First-principles data

- Ga3P2Sb (P2/m): DFT-r2SCAN atomic volume 19.1 Å³ per atom
- Hf3ZrO8 (P1), +0.75% biaxial strain in the (001) plane: DFT-r2SCAN lattice parameter along the a axis 5.062 Å, unit-cell parameter b 5.092 Å, lattice constant c 5.213 Å, volumetric mass density 9.327 g/cm³, avg. NN distance rNN 2.064 Å, shortest center-to-vertex distance in the Hf coordination polyhedron 2.029 Å
- InGaSSe, sheet: DFT-PBE electron affinity 4.54 eV
- tantalum oxide Ta2O5 (Cm): DFT-r2SCAN atomic volume 12.9 Å³ per atom; vs experimental value: Ta2O5 (Pmmm): volume = 12.73 Å³/atom (diffraction)
- Cd6SSe5 (P3m1): PET-MAD-S 1.6 (machine-learned potential) VRH shear modulus G 16.23 GPa, Young's modulus (Voigt–Reuss–Hill average) 43.96 GPa, elastic stiffness constant C11 73.90 GPa, elastic stiffness constant C12 39.95 GPa, elastic stiffness constant C13 36.48 GPa, elastic stiffness constant C33 78.04 GPa
- tantalum vanadium nitride TaV6N7 (R-3): DFT-PBEsol volumetric mass density 7.833 g/cm³, avg. NN distance rNN 1.945 Å, lattice parameter along the a axis 7.775 Å, lattice constant c 7.103 Å, average V-site bond length (6 nearest neighbors) 2.070 Å
- TaTe2 (R-3m), +3% uniaxial strain along [11-20]: r2SCAN+rVV10 lowest ω_opt(Γ) (< 0 if imaginary) 111.6 cm⁻¹
- hafnium telluride HfTe2 (P63/mmc): DFT (LDA) (remark: without LO-TO splitting) highest Γ-point phonon frequency 187 cm⁻¹